Simulation summary

r²SCAN gives Ag1 Ge1 V1 (#129) a V/N of 16.4 Å^3/atom.

r²SCAN0 gives Br1 Cl5 Mn1 Tl2 (#107) a V/N of 26.8 Å^3/atom.

PBE0+SOC gives In7 P6 Sb1 (#160) a V/N of 26.8 Å^3/atom.

LDA predicts that In3AsS2Se4 (Cm) has a V/N of 22.8 Å^3/atom.

EAM (force field) predicts that Pt4AgTiCu4 (Pmmm) (at 20 GPa) has a V/N of 12.5 Å^3/atom.

PET-OMat-S+D3(BJ) (machine-learned potential) predicts that ordered GaI₁.₅Br₀.₅ (#5) has a V/N of 39.3 Å^3/atom.

vdW-DF gives rhombohedral Sb (R-3m) a V/N of 36.0 Å^3/atom. In experiments on it, the volume is 29.99 Å³/atom (78 K, diffraction).

optB86b-vdW predicts that ordered NbW₀.₅Mo₀.₅ (#225) has a V/N of 16.6 Å^3/atom.

r²SCAN+rVV10 gives C1 Si5 (#156) a V/N of 16.7 Å^3/atom.

r²SCAN gives Mo1 Si6 Ta2 (#21) a V/N of 14.1 Å^3/atom.

PBEsol+D3 predicts that Al3 As2 Sb1 (#156) (+1% biaxial strain in the (0001) plane) has a V/N of 25.3 Å^3/atom.

r²SCAN+SOC gives galena (lead sulfide) (#225) (-0.5% uniaxial strain along [110]) a V/N of 26.3 Å^3/atom. As measured, unstrained PbS (Fm-3m) has a volume of 25.91 Å³/atom (150 K, diffraction).